Computed values

Q: What does LDA give for Sn3NiTe4 [R3m] (on the lattice of Pt3NiTe4)?
A: The near-Fermi-level density of states (DOS, window half-width ≈ 0.2 eV) is 0.422 states/eV per atom.

Q: What does AM05 give for La2NiSnO6 [P4/mmm]?
A: The near-Fermi-level density of states (DOS, window half-width ≈ 0.2 eV) is 0.176 states/eV per atom and the spin polarization near the Fermi level is 10.22 %.

Q: What does PBE+D3 give for rhombohedral GaIn2AlSe6 [R3] (remark: doubtful)?
A: The near-Fermi-level density of states (DOS, window half-width ≈ 0.2 eV) is 0.013 states/eV per atom.

Q: What does r2SCAN give for orthorhombic Zr3PbC2Ge2 [Cmm2]?
A: The near-Fermi-level density of states (DOS, window half-width ≈ 0.2 eV) is 0.513 states/eV per atom.

Task: estimate the optB88-vdW result for tetragonal Sn2AuCu2Ag [I4mm] (biaxially strained by +2% in the (100) plane, cell otherwise fixed).
Answer: near-Fermi-level density of states (DOS, window half-width ≈ 0.2 eV) 0.353 states/eV per atom

Task: estimate the PW91 result for WGe2 [I4/mmm] (+1.5% uniaxial strain along [001], other dimensions held).
Answer: near-Fermi-level density of states (DOS, window half-width ≈ 0.2 eV) 0.306 states/eV per atom and average v_F 4.746 10⁵ m/s

Q: What does AM05 give for cubic Co [Fm-3m]?
A: The near-Fermi-level density of states (DOS, window half-width ≈ 0.2 eV) is 1.194 states/eV per atom, the average v_F is 3.681 10⁵ m/s, the spin polarization near the Fermi level is -73.67 % and the maximum local spin moment is 1.718 μB.
Measurements on Co (cubic close-packed (fcc), nanocrystalline, Fm-3m) find an ordered moment of 1.8 μB (film, 21.6 nm, for Co, 300 K, SQUID magnetometry).

Task: estimate the PBEsol result for tetragonal Ni2YP2 [I4/mmm].
Answer: near-Fermi-level density of states (DOS, window half-width ≈ 0.2 eV) 0.299 states/eV per atom, Drude plasma energy ħω_p averaged over directions 4.198 eV, free-carrier plasma energy in the ab plane 4.007 eV, Drude plasma energy ħω_p along the c axis 4.557 eV, direction-averaged ρλ 15.16 10⁻¹⁶ Ω m² and resistivity–mean free path product in the basal plane 16.93 10⁻¹⁶ Ω m²

Task: estimate the PBEsol result for monoclinic CoRuSi2 [P21] (under +3.6% shear between [010] and [100]).
Answer: near-Fermi-level density of states (DOS, window half-width ≈ 0.2 eV) 0.636 states/eV per atom, spin polarization near the Fermi level -10.56 %, maximum local spin moment 0.508 μB, E_strain 5.667 meV per atom and τ_shear 4.121 GPa

Q: What does PBEsol give for tetragonal Mn3BN3 [P4/mmm] (in the unit cell of Zn3BN3)?
A: The near-Fermi-level density of states (DOS, window half-width ≈ 0.2 eV) is 0.499 states/eV per atom, the spin polarization near the Fermi level is 35.86 % and the maximum local spin moment is 3.600 μB.

Q: What does PBEsol give for tetragonal PdRuGe [P4/nmm]?
A: The near-Fermi-level density of states (DOS, window half-width ≈ 0.2 eV) is 1.224 states/eV per atom and the spin polarization near the Fermi level is -0.65 %.

Q: What does PBEsol give for orthorhombic PtIrGe2 [Pmn21] (at 9 GPa)?
A: The near-Fermi-level density of states (DOS, window half-width ≈ 0.2 eV) is 0.143 states/eV per atom.

Q: What does LDA (VWN) give for rutile WO2 [P42/mnm]?
A: The near-Fermi-level density of states (DOS, window half-width ≈ 0.2 eV) is 0.294 states/eV per atom.

Q: What does r2SCAN give for cubic NbPbO3 [Pm-3m]?
A: The near-Fermi-level density of states (DOS, window half-width ≈ 0.2 eV) is 0.389 states/eV per atom.

Q: What does revPBE give for hexagonal CdCu2Ni2Ge [P-6m2]?
A: The near-Fermi-level density of states (DOS, window half-width ≈ 0.2 eV) is 0.519 states/eV per atom.

Q: What does PBE give for rhombohedral AuPd [R-3m] ((10-10)-plane biaxial strain: +2.25%)?
A: The near-Fermi-level density of states (DOS, window half-width ≈ 0.2 eV) is 0.657 states/eV per atom, the average v_F is 5.092 10⁵ m/s, the E_strain is 9.765 meV per atom and the mean in-plane stress σ_∥ (positive = tensile) is 4.061 GPa.

Task: estimate the r2SCAN result for orthorhombic PdIrSi2 [Pmc21] (in the unit cell of IrNiSi2).
Answer: near-Fermi-level density of states (DOS, window half-width ≈ 0.2 eV) 0.216 states/eV per atom

Q: What does LDA give for HfSiP2Cl2 [Pm] (at 0.5 GPa)?
A: The near-Fermi-level density of states (DOS, window half-width ≈ 0.2 eV) is 0.134 states/eV per atom.

Q: What does r2SCAN give for monoclinic VTaH [Cm] ((001)-plane biaxial strain: -3%)?
A: The near-Fermi-level density of states (DOS, window half-width ≈ 0.2 eV) is 0.556 states/eV per atom and the average v_F is 4.745 10⁵ m/s.

Task: estimate the LAK result for trigonal AlGaNAs [P3m1].
Answer: near-Fermi-level density of states (DOS, window half-width ≈ 0.2 eV) 0.070 states/eV per atom

Q: What does RPBE give for cubic Laves phase LaAl2 [Fd-3m]?
A: The near-Fermi-level density of states (DOS, window half-width ≈ 0.2 eV) is 0.629 states/eV per atom.

Q: What does PBEsol give for orthorhombic Re3B [Cmcm] ([100] axis strained uniaxially by -1%)?
A: The near-Fermi-level density of states (DOS, window half-width ≈ 0.2 eV) is 0.532 states/eV per atom, the E_strain is 1.685 meV per atom and the applied uniaxial stress (σ > 0 for tension) is -4.528 GPa.

Q: What does PBE give for WAs [P63mc]?
A: The near-Fermi-level density of states (DOS, window half-width ≈ 0.2 eV) is 0.984 states/eV per atom.

Q: What does PBEsol give for tetragonal ZnMnCa2O6 [P4/mmm]?
A: The near-Fermi-level density of states (DOS, window half-width ≈ 0.2 eV) is 0.797 states/eV per atom, the spin polarization near the Fermi level is 58.18 % and the maximum local spin moment is 1.823 μB.

Q: What does r2SCAN give for hcp Zn [P63/mmc] (-2% uniaxial strain along [0001])?
A: The near-Fermi-level density of states (DOS, window half-width ≈ 0.2 eV) is 0.168 states/eV per atom, the average v_F is 15.21 10⁵ m/s and the applied uniaxial stress (σ > 0 for tension) is -2.394 GPa.

Q: What does vdW-DF-C09 give for trigonal GaInSbCl [P3m1] (at 2 GPa)?
A: The near-Fermi-level density of states (DOS, window half-width ≈ 0.2 eV) is 0.347 states/eV per atom.

Q: What does PBEsol give for hexagonal MoZrTe4 [P-6m2]?
A: The near-Fermi-level density of states (DOS, window half-width ≈ 0.2 eV) is 0.336 states/eV per atom.

Task: estimate the PBEsol+D3(BJ) result for orthorhombic Al2Ga2Ca [Imm2] (in the unit cell of SrGa2Al2).
Answer: near-Fermi-level density of states (DOS, window half-width ≈ 0.2 eV) 0.254 states/eV per atom

Q: What does r2SCAN give for Ti3Cu2Al2 [I4mm] (-4.5% biaxial strain in the (001) plane)?
A: The near-Fermi-level density of states (DOS, window half-width ≈ 0.2 eV) is 0.652 states/eV per atom, the E_strain is 31.02 meV per atom and the mean in-plane stress σ_∥ (positive = tensile) is -7.444 GPa.

Task: estimate the PBEsol result for rhombohedral Al2Pt4CoMn [R-3m].
Answer: near-Fermi-level density of states (DOS, window half-width ≈ 0.2 eV) 0.895 states/eV per atom, spin polarization near the Fermi level -52.96 % and maximum local spin moment 3.683 μB

Task: estimate the revPBE+SOC result for orthorhombic Mo2WTaP4 [Pmm2] ((001)-plane biaxial strain: +1.6%).
Answer: near-Fermi-level density of states (DOS, window half-width ≈ 0.2 eV) 0.390 states/eV per atom

Task: estimate the LDA result for EuGe2-type BaSi2.
Answer: near-Fermi-level density of states (DOS, window half-width ≈ 0.2 eV) 0.342 states/eV per atom and average v_F 5.813 10⁵ m/s